Task: estimate the r2SCAN + spin-orbit coupling result for TiVZn$_4$ in #123.
Answer: magnetocrystalline anisotropy constant 0.024 MJ/m³ and magnetocrystalline anisotropy energy 0.0064 meV per magnetic atom

Task: estimate the r2SCAN + spin-orbit coupling result for Fe$_3$Sn in #59.
Answer: magnetocrystalline anisotropy constant 0.31 MJ/m³, magnetocrystalline anisotropy energy 0.037 meV per magnetic atom, magnetocrystalline anisotropy field μ₀H_A 0.48 T, dimensionless magnetic hardness (κ) 0.38 and upper limit of the energy product 446 kJ/m³
In experiments on Fe3Sn (P63/mmc), the magnetic anisotropy constant is -1.23 MJ/m³ (at 2 K, by magnetometry, on a single crystal).

Task: estimate the r2SCAN + spin-orbit coupling result for CoPt$_3$ in #194.
Answer: magnetocrystalline anisotropy constant 4.18 MJ/m³, magnetocrystalline anisotropy energy 1.5 meV per magnetic atom, magnetocrystalline anisotropy field μ₀H_A 16 T, dimensionless magnetic hardness (κ) 3.57, upper limit of the energy product 82 kJ/m³ and spin magnetisation 0.64 T
Measurements on CoPt3 (Pm-3m) find a saturation magnetisation of 0.377 T. Measurements on CoPt3 (phase not stated) find a magnetic anisotropy constant of 0.38 MJ/m³ (uniaxial perpendicular Ku, polycrystalline MBE film grown on silica at 300 C).

Task: estimate the r2SCAN + spin-orbit coupling result for Ni$_2$Pd in #139.
Answer: magnetocrystalline anisotropy constant -0.42 MJ/m³ and magnetocrystalline anisotropy energy -0.047 meV per magnetic atom

Task: estimate the r2SCAN + spin-orbit coupling result for Co$_2$NiPt$_8$ in #12.
Answer: magnetocrystalline anisotropy constant 3.04 MJ/m³, magnetocrystalline anisotropy energy 0.99 meV per magnetic atom, magnetocrystalline anisotropy field μ₀H_A 14 T, dimensionless magnetic hardness (κ) 3.57 and upper limit of the energy product 59 kJ/m³

Task: estimate the r2SCAN + spin-orbit coupling result for CoNi$_4$Rh$_2$Ir in #10.
Answer: magnetocrystalline anisotropy constant 1.36 MJ/m³, magnetocrystalline anisotropy energy 0.16 meV per magnetic atom, magnetocrystalline anisotropy field μ₀H_A 4.0 T, dimensionless magnetic hardness (κ) 1.54 and upper limit of the energy product 144 kJ/m³

Q: What does r2SCAN + spin-orbit coupling give for La$_3$Ni$_2$Pt$_7$ in #166?
A: The magnetocrystalline anisotropy constant is -0.097 MJ/m³ and the magnetocrystalline anisotropy energy is -0.067 meV per magnetic atom.

Q: What does r2SCAN + spin-orbit coupling give for V$_3$Te$_4$ in #12?
A: The magnetocrystalline anisotropy constant is 1.01 MJ/m³, the magnetocrystalline anisotropy energy is 0.36 meV per magnetic atom, the magnetocrystalline anisotropy field μ₀H_A is 5.3 T, the dimensionless magnetic hardness (κ) is 2.37 and the upper limit of the energy product is 45 kJ/m³.

Q: What does r2SCAN + spin-orbit coupling give for FeNi$_4$ in #87?
A: The magnetocrystalline anisotropy constant is 0.44 MJ/m³, the magnetocrystalline anisotropy energy is 0.030 meV per magnetic atom, the magnetocrystalline anisotropy field μ₀H_A is 0.88 T, the dimensionless magnetic hardness (κ) is 0.59 and the upper limit of the energy product is 318 kJ/m³.
In the lab, FeNi4 (Fm-3m) shows a magnetic anisotropy constant of 0.00015 MJ/m³ (approximate value).

Task: estimate the r2SCAN + spin-orbit coupling result for Li2CrTiS4 in P2/m.
Answer: magnetocrystalline anisotropy constant 0.0086 MJ/m³ and magnetocrystalline anisotropy energy 0.0034 meV per magnetic atom

Q: What does r2SCAN + spin-orbit coupling give for Fe$_2$Rh in #63?
A: The magnetocrystalline anisotropy constant is 0.051 MJ/m³ and the magnetocrystalline anisotropy energy is 0.0061 meV per magnetic atom.

Q: What does r2SCAN + spin-orbit coupling give for FeIr$_4$Ga$_3$ in #123?
A: The magnetocrystalline anisotropy constant is 2.04 MJ/m³, the magnetocrystalline anisotropy energy is 1.4 meV per magnetic atom, the magnetocrystalline anisotropy field μ₀H_A is 10 T, the dimensionless magnetic hardness (κ) is 3.28 and the upper limit of the energy product is 48 kJ/m³.

Q: What does r2SCAN + spin-orbit coupling give for EuZnAsF in #129?
A: The magnetocrystalline anisotropy constant is 0.12 MJ/m³ and the magnetocrystalline anisotropy energy is 0.057 meV per magnetic atom.

Task: estimate the r2SCAN + spin-orbit coupling result for BaCo$_2$Ga$_2$ in #70.
Answer: magnetocrystalline anisotropy constant 0.32 MJ/m³ and magnetocrystalline anisotropy energy 0.10 meV per magnetic atom

Task: estimate the r2SCAN + spin-orbit coupling result for MnSnO$_3$ (manganese metastannate) in #161.
Answer: magnetocrystalline anisotropy constant -0.048 MJ/m³ and magnetocrystalline anisotropy energy -0.018 meV per magnetic atom

Task: estimate the r2SCAN + spin-orbit coupling result for YFe2Co9 in P4/mbm.
Answer: magnetocrystalline anisotropy constant -0.70 MJ/m³ and magnetocrystalline anisotropy energy -0.059 meV per magnetic atom